Calculated properties

| Formula | Symmetry | Case | lab value | Theory | Remark | Volume [Å^3/atom] |
|---|---|---|---|---|---|---|
| Ru$_{3}$PtPdNi | Pmm2 | biaxial ε$_{∥}$ = +2%, (001) plane | - | DFT (PBE) | - | 14.2 |
| GeSc$_{2}$Se$_{2}$Te$_{2}$ | Imm2 | under 4 GPa pressure | - | MACE-MPA-0 (machine-learned potential) | - | 24.8 |
| Mg$_{2}$Zn$_{5}$O$_{7}$ | R3m | under 8 GPa pressure | - | DFT-LDA | - | 11.0 |
| SnGe$_{3}$Se$_{3}$Te | Pm | +0.75% [010] uniaxial strain | - | rev-vdW-DF2 | - | 25.8 |
| Sc$_{2}$O$_{2}$Se | I4/mmm | - | - | MACE-MPA-0 (machine-learned potential) | - | 14.9 |
| Pb$_{2}$GeSSe$_{2}$ | Immm | - | - | MACE-MPA-0 (machine-learned potential) | - | 26.9 |
| Mg$_{2}$AsI | R3m | - | - | SCAN | - | 31.7 |
| L12 FePd3 | Pm-3m | - | - | AM05 | - | 14.0 |
| GaZrTaO$_{6}$ | P4$_{2}$nm | under 7.5 GPa pressure | - | SevenNet-0 (machine-learned potential) | - | 11.5 |
| Cr2O3 | R-3c | +2% biaxial strain in the (10-10) plane | unstrained Cr2O3 (R-3c): volume 9.62 Å³/atom (diffraction) | DFT (r2SCAN) | - | 9.9 |
| MnFe$_{2}$Co$_{2}$ | Fmmm | biaxial ε$_{∥}$ = +0.75%, (001) plane | - | MEAM (force field) | doubtful: it relaxed to a cell whose proportions differ from the given one's by over 8% | 11.6 |
| SrAg$_{4}$PSb | R3m | biaxial ε$_{∥}$ = -1%, (0001) plane | - | PET-OMat-S (machine-learned potential) | - | 21.9 |
| LaPd$_{2}$As$_{2}$ | I4/mmm | biaxial ε$_{∥}$ = -1%, (001) plane | - | PET-OMAD-S (machine-learned potential) | - | 18.9 |
| ordered Sn$_{0.5}$Si$_{0.5}$C | P$\bar{4}$m2 | biaxial ε$_{∥}$ = +1%, (100) plane | - | DFT-LDA | - | 12.8 |
| Sn$_{2}$Si | Imma | +1% [010] uniaxial strain | - | DFT (PBE) | - | 30.7 |
| CdZnNI | R3m | - | - | DFT (PBE) | - | 19.9 |
| Li$_{2}$CuSb | Fm$\bar{3}$m | - | - | PET-MAD-S 1.6 (machine-learned potential) | - | 15.7 |
| Li$_{4}$Cd$_{2}$SnGeS$_{8}$ | Pm | under 0.5 GPa pressure | - | MACE-MPA-0 (machine-learned potential) | - | 22.4 |
| CdPdO$_{2}$ | P4/mmm | - | - | DFT (PBE) | - | 13.0 |
| GaSb | P4/mmm | under 3 GPa pressure | - | DFT (PBE) | - | 23.5 |
| ScGa$_{2}$AlS$_{6}$ | R3 | - | - | DFT-LDA | - | 18.1 |
| SbO$_{2}$ | Fm$\bar{3}$m | under 16 GPa pressure | SbO2 (Pna21) at ambient pressure: volume 12.81 Å³/atom (diffraction) | optB88-vdW | - | 11.4 |
| LaFe9Ge4 | I4/mcm | - | - | DFT (PBE) | - | 14.0 |
| 2H-WSe2 | P63/mmc | +2% biaxial strain in the (0001) plane | unstrained WSe2 (P63/mmc): volume 20.26 Å³/atom (diffraction) | GFN1-xTB (tight binding) | - | 19.5 |
| CuPt-ordered GaAs$_{0.5}$Sb$_{0.5}$ | R3m | biaxial ε$_{∥}$ = +0.8%, (11$\bar{2}$0) plane | - | DFT (PBEsol) | - | 25.9 |
| Ta$_{2}$VSi$_{6}$ | C222 | - | - | DFT (PBE) | - | 14.2 |
| LaPtIn | P-62m | - | - | DFT (PBE) | - | 24.3 |
| Ca₂O₆SSe | Pmn2₁, orthorhombic | (001)-plane biaxial strain: +1.2% | - | PET-OMat-S+D3(BJ) (machine-learned potential) | - | 14.3 |
| CsInClBr | P4mm | - | - | MACE-MPA-0 (machine-learned potential) | - | 35.5 |
| Cs$_{2}$Sn$_{2}$Cl$_{3}$Br$_{3}$ | Pmm2 | biaxial ε$_{∥}$ = -1.2%, (001) plane | - | PET-OMAD-S (machine-learned potential) | - | 35.4 |
| NbWCN | P3m1 | - | - | DFT (r2SCAN) | - | 10.8 |
| KAlRu$_{2}$O$_{6}$ | Imm2 | biaxial ε$_{∥}$ = +0.5%, (001) plane | - | DFT-LDA | - | 10.4 |